First-principles data

Zr16ScSi7 in I422 by r2SCAN meta-GGA → mass per unit volume 5.92 g/cm³, E_hull (compound itself excluded from the hull) 59 meV atom⁻¹, crystal binding energy relative to isolated atoms 5.99 eV per atom, DOS(EF) 0.61 per eV per atom
α-potassium tetrabromozincate(100) slab by r2SCAN+rVV10 → surface energy per unit area 0.2 J/m^2
MgBa3Si2O8 in P-3 by HSE06 hybrid DFT → calculated band gap Eg 6.6 eV
rhombohedral lead metaniobate(11-20) slab in R3m by r2SCAN meta-GGA → cation-site H2O adsorption energy -0.92 eV
triclinic copper tungstate by r2SCAN meta-GGA → mean atomic volume 11 Å³/atom [experiment: volume = 11.10 Å³/atom (diffraction)]
Hf3Ca2O8(100) slab in C2/m by r2SCAN meta-GGA → surface energy per unit area 0.8 J/m^2
AlY4N3 in P6_3/mmc by r2SCAN meta-GGA → magnetic moment per atom 0.0 μB/atom
CdGdRbSe3 in Cmcm by an estimate of Ce³⁺'s light (r2SCAN+U ΔSCF and a learned potential's force constants, scaled to measurement) → estimated Ce³⁺ 5d→4f emission energy 2.61 eV
Mn3AlC in Pm-3m by r2SCAN meta-GGA → mass per unit volume 5.46 g/cm³, E_hull (compound itself excluded from the hull) -8 meV atom⁻¹, crystal binding energy relative to isolated atoms 4.36 eV per atom, DOS(EF) 0.52 per eV per atom
HfLaSbO6(0001) slab in P312 by HSE06, as a correction to r2SCAN (remark: about 2.1 eV more on a face of like energy) → electron affinity χ calculated with HSE06 0.89 eV, HSE06 ionization potential 6.16 eV
MoCd4Hg7Te8S4 in P1 by r2SCAN+rVV10 → mean atomic volume 31 Å³/atom
Bi8Ni8YPr7 in F-43m by HSE06 hybrid DFT → formation enthalpy -0.8 eV per atom